DFT results

Ba2B10O17 [P-1]
functional: HSEsol
remark: it relaxed far from the starting structure
theoretical E_g^dir: 7.58 eV

calcite CaCO3 [R-3c]
functional: r²SCANh
high-frequency relative permittivity: 2.56
observed: electronic permittivity 2.182 (calcite, along c, extrapolated from visible refractive index, refractive index dispersion)

NdPO4 (neodymium phosphate) [P21/c]
functional: LAK
shear modulus (isotropic average): 59.5 GPa
tensile modulus (isotropic): 154 GPa
ν (polycrystalline): 0.297
elastic stiffness c11: 264 GPa
elastic stiffness c12: 74.3 GPa
elastic stiffness c13: 77.7 GPa
observed: shear modulus 61 GPa (monazite), Young's modulus 157 GPa (polycrystal)

HgCr2S4 (mercury chromium sulfide) [Fd-3m]
functional: revPBE+D3
remark: D3 may have made this false; without LO-TO splitting
ω_max(Γ): 386 cm^-1

PdCrO2 [R-3m]
functional: rVV10
lattice parameter a: 2.943 Å
c: 18.470 Å
observed: a = 2.923, c = 18.093 Å (delafossite, 300 K, hexagonal setting, synchrotron X-ray powder diffraction)

rhombohedral perovskite cesium germanium bromide, on the r2SCAN+rVV10 structure
functional: r²SCAN+rVV10 with independent particles and HSE06's gap, where absorption reaches 1 per μm
theoretical opt. band gap: 1.64 eV

LaSbS2Br2 [P21/c]
functional: rVV10
E_f: -1.4 eV per atom

KTaO3 (potassium tantalate) [Pm-3m]
functional: r²SCANh
highest zone-centre mode frequency (LO/TO splitting included): 812 cm^-1

rocksalt niobium carbide [Fm-3m]
functional: PBE+D3
V/N: 11 Å^3/atom
observed: volume 11.16 Å³/atom (diffraction)

ottemannite tin sesquisulfide
functional: LAK
E_f: -0.5 eV per atom
observed: formation enthalpy -263.6 kJ/mol (orthorhombic, 298 K)

CrC6O6 (chromium hexacarbonyl) [Pnma]
functional: vdW-DF-cx
lattice parameter a: 11.838 Å
lattice constant b: 11.122 Å
c: 6.339 Å
observed: a = 11.474, b = 10.894, c = 6.189 Å (11 K, diffraction, on the paper's own axes)

rocksalt ytterbium arsenide
functional: r²SCAN+rVV10
binding energy per atom relative to free atoms: 4.08 eV per atom

Cs2SnI6 (cesium tin(IV) iodide) [Fm-3m]
functional: r2SCAN
V/N: 46 Å^3/atom
observed: volume 43.67 Å³/atom (293 K, diffraction)

rocksalt silver bromide [Fm-3m]
functional: RPBE
V/N: 27 Å^3/atom
observed: volume 24.04 Å³/atom (diffraction)

antiperovskite tetrairon nitride
functional: RPBE
V/N: 11 Å^3/atom
observed: Fe4N (P-43m): volume 10.89 Å³/atom (diffraction)

pyrite-type platinum diarsenide
functional: vdW-DF3-opt2
incompressibility: 142 GPa
observed: bulk modulus 224 GPa (cubic pyrite, powder, synchrotron X-ray diffraction in diamond anvil cell)

In2Te3 [Imm2], on the r2SCAN+rVV10 structure
functional: RPA
E_f: -0.4 eV per atom
observed: In2Te3 (F-43m): formation enthalpy -47 kcal/mol (298 K)

calcite-type vanadium borate [R-3c]
functional: vdW-DF2
net magnetic moment μ: 0.4 μB per atom
observed: net moment 0.362 μB/atom (from static magnetisation)

scacchite (manganese(II) chloride)
functional: revPBE
spin magnetic moment μ_S on the manganese atom: 4.41 μB

perovskite potassium zinc fluoride [Pm-3m]
functional: BEEF-vdW
elastic stiffness c33: 105 GPa
elastic stiffness c44: 33.8 GPa
elastic stiffness c66: 33.8 GPa
observed: C44 38.1 GPa

CrB-type ZrPd
functional: PBE0
E_f: -0.8 eV per atom
observed: ZrPd (Cm): formation enthalpy -122.6 kJ/mol (high-temperature mixing calorimetry at 1400 K)

Sc2Al [P63/mmc]
functional: PBE0
V/N: 21 Å^3/atom

Ir2S3 (iridium(III) sulfide) [Pbcn]
functional: vdW-DF-cx
lattice parameter a: 8.459 Å
lattice constant b: 6.016 Å
c: 6.142 Å

γ-CuBr [F-43m]
functional: HSE06
shear modulus (isotropic average): 11.7 GPa
tensile modulus (isotropic): 32.1 GPa
ν (polycrystalline): 0.370
elastic stiffness c11: 50.2 GPa
elastic stiffness c12: 36.9 GPa
elastic stiffness c13: 36.9 GPa
observed: C11 43.5 GPa, C12 34.9 GPa